First-principles data

Within hybrid DFT (HSE06), Gd5ScTeO12 (P1) is found to have a volume of 13.8 A^3/atom.
Within DFT (r2SCAN), SrPd2In (P63/mmc) is found to have a volume of 23.7 A^3/atom.
PdAuIn2 (P4/mmm) was studied in DFT (PBEsol), where its volume equals 18.3 A^3/atom.
InHS (P-1) was studied in rVV10, where its volume equals 22.6 A^3/atom.
Within r2SCAN+SOC, RuAl3 (C2/c) is found to have a volume of 14.8 A^3/atom.
AtCl3 (Cmc21) was studied in r2SCAN+D3(BJ), where its volume equals 31.6 A^3/atom.
Within r2SCAN+SOC, RbRaF6 (Pm-3) (ε_[001] = +1%, uniaxial) is found to have a volume of 17.4 A^3/atom.
W2TiSi2C5 (R3m) was studied in PET-MAD-S 1.6 (machine-learned potential), where its volume equals 11.8 A^3/atom.
niobium diboride (P63/mmc) was studied in DFT (PBEsol), where its volume equals 9.7 A^3/atom.
Hf2ZrN2 (C2/m) was studied in r2SCAN+D3(BJ)-ATM, where its volume equals 14.0 A^3/atom.
Within r2SCAN+D4, SrAlGaS2Se2 (Ama2) is found to have a volume of 25.0 A^3/atom.
L12 PtPd3 (biaxial ε∥ = -2%, (001) plane) was studied in DFT (r2SCAN), where its volume equals 14.8 A^3/atom.
ordered Sn0.2Si0.4Ge0.4 (Cm) was studied in HSEsol, where its volume equals 23.3 A^3/atom.
BaPb5Sr2Ta4O18 (P-6) was studied in hybrid DFT (HSE06), where its volume equals 16.1 A^3/atom.
Within DFT (r2SCAN), B5P2AsBi2 (C2) is found to have a volume of 15.1 A^3/atom.
La3Ge (I4/mmm) was studied in DFT (r2SCAN), where its volume equals 29.3 A^3/atom.
BaAgBr6 (R-3m) was studied in SOGGA, where its volume equals 29.7 A^3/atom.
In5Ga2Sb3As4 (R3m) (ε_[0001] = -2.4%, uniaxial) was studied in DFT (PBEsol), where its volume equals 28.9 A^3/atom.
Within DFT (r2SCAN), LuAuGe (P63mc) (ε_[1-100] = -1%, uniaxial) is found to have a volume of 19.9 A^3/atom. In experiments on unstrained LuAuGe (P63mc), the volume is 19.68 Å³/atom (diffraction).
HgMg2SSe2 (P3m1) was studied in DFT (PBEsol), where its volume equals 25.8 A^3/atom.
KYIn2I3Cl3 (P1) was studied in PET-OMAD-S (machine-learned potential), where its volume equals 36.4 A^3/atom.
Within DFT (PBEsol), Y2SiC2N6 (C2/m) is found to have a volume of 13.0 A^3/atom.
TaRh2 (Cmcm) was studied in PET-OMat-S (machine-learned potential), where its volume equals 15.3 A^3/atom.
Within DFT (PBEsol), MgCd5S2Te4 (P3m1) (under 6 GPa) is found to have a volume of 27.5 A^3/atom.